Calculated properties

DFT-PBEsol run on GaAlNSb [P3m1, no. 156] (remark: doubtful: the cell is unstable against strain in DFT) finished: C11 = 161.1 GPa, C12 = 84.17 GPa, C13 = 15.86 GPa, C33 = 79.18 GPa, C44 = -42.35 GPa
SCAN run on ordered Y3Sc0.5In0.5N4 [P2/m, no. 10] (remark: doubtful: it includes the strain energy of another functional's geometry) finished: formation energy from the elements = -1.77 eV per atom
DFT-PBEsol run on Mg3BeN2O [P4/mmm, no. 123] (remark: without LO-TO splitting) finished: highest phonon wavenumber at q = 0 (without LO–TO splitting) = 1282 cm⁻¹
DFT-PBEsol run on Co3Pd5 [P4/mmm, no. 123], (001) biaxial strain, ε = -1.5% finished: out-of-plane strain ε_⊥ for the (001) orientation = 1.788 %
rev-vdW-DF2 run on TiNb3S8 [P-3m1, no. 164] finished: mean atomic volume = 18.9 Å³ per atom
DFT-PBEsol run on TeS [P1, no. 1] finished: theoretical electronic band gap = 0.57 eV
SevenNet-0 (machine-learned potential) run on Hf2Se3 [C2/m, no. 12] finished: bulk modulus B_0 = 63 GPa
PET-MAD-S 1.6 (machine-learned potential) run on SbAlB2P4 [P3m1, no. 156] finished: C44 = 19.26 GPa, ν_H = 0.284, polycrystalline longitudinal sound velocity = 5.626 km s⁻¹, transverse elastic wave velocity in the polycrystal = 3.090 km s⁻¹, elastic-constant Debye temperature T_D = 395.7 K
DFT-r2SCAN run on Ge2SeS3 [Pmc21] (remark: doubtful) finished: index of refraction at 589 nm = 3.941
DFT-r2SCAN run on L12 trinickel aluminide, (001) biaxial strain, ε = -1% finished: total magnetic moment per atom = 0.22 Bohr magnetons per atom; vs experimental value: unstrained Ni3Al (Pm-3m): net moment 0.0563 μB/atom (at a low temperature)
DFT-HSE06 run on Cu9Hg2Ge [P4/mmm, no. 123] finished: average DOS within approximately ±0.4 eV of the Fermi level = 0.211 states/eV per atom
HSE03 run on ordered Cd0.2Hg0.2Zn0.6Se [Imm2, no. 44], (001) biaxial strain, ε = +1% finished: theoretical E_g^dir = 1.284 eV
DFT-r2SCAN run on Ti8Co3Cu5 [P4mm, no. 99] finished: total magnetic moment per atom = 0.20 Bohr magnetons per atom
PBEsol+D3(BJ) run on SrAgTeCl [P4/nmm] (remark: doubtful: the result may have an error that comes from the set-up or the analysis) finished: electron band mass = 0.27 m0
DFT-PBEsol run on PdCo4 [C2/m, no. 12] finished: total magnetic moment per atom = 1.39 Bohr magnetons per atom
r2SCAN+D4 run on carbon disulfide [R-3c, no. 167], 1 GPa finished: theoretical E_g^dir = 3.216 eV
DFT (LDA) run on YTiCu6 [Pmm2] finished: average DOS within approximately ±0.2 eV of the Fermi level = 0.643 states/eV per atom
SevenNet-l3i5 (machine-learned potential) run on Ru6Al5Si [Cmmm] finished: mean atomic volume = 13.4 Å³ per atom
DFT-HSE06 run on MgLa3N [Pmmm, no. 47] finished: frequency of the lowest Γ-point optical mode (negative values denote imaginary frequencies) = 54.71 cm⁻¹
SevenNet-l3i5 (machine-learned potential) run on TiIr3Ga2 [P4/mmm, no. 123], 5 GPa finished: C44 = 44.90 GPa, ν_H = 0.407, polycrystalline longitudinal sound velocity = 4.601 km s⁻¹, transverse elastic wave velocity in the polycrystal = 1.819 km s⁻¹, elastic-constant Debye temperature T_D = 252.4 K
DD-RSH-CAM run on C10H4N4S4 [P21/c, no. 14] finished: theoretical electronic band gap = 3.52 eV; vs experimental value: optical gap 2.61 eV (powder, diffuse reflectance)
EAM (force field) run on Cu [Fm-3m] finished: Voigt–Reuss–Hill shear modulus = 47.95 GPa, Hill-averaged Young's modulus = 128.9 GPa, C11 = 170.0 GPa, C12 = 121.8 GPa, C44 = 75.80 GPa, ν_H = 0.344; vs experimental value: shear modulus 44 GPa (approximate), Young's modulus 124 GPa (fcc), C11 168 GPa (fcc, single crystal, 298 K), C12 121.4 GPa (A1, single crystal, 298 K, adiabatic), C44 75.4 GPa (fcc), Poisson's ratio 0.35 (fcc, 293 K)
r2SCAN+rVV10 run on C14H24N2NiO15P4 [C2/c, no. 15], 1 GPa finished: mean atomic volume = 8.8 Å³ per atom; vs experimental value: C14H24N2NiO15P4 (C2/c) at ambient pressure: volume 9.56 Å³/atom (293 K, diffraction)
rVV10 run on C22H18O2 [P-1, no. 2] finished: cell parameter a = 8.080 Å, b-axis lattice constant = 9.385 Å, c lattice constant = 10.54 Å, density ρ = 1.381 g/cm3, average nearest-neighbor distance ⟨d_NN⟩ = 1.148 Å, shortest bond length from C to its first coordination sphere = 1.087 Å; vs experimental value: a = 8.128, b = 9.465, c = 10.758 Å (single crystal, 100 K, single-crystal X-ray diffraction, on the paper's own axes)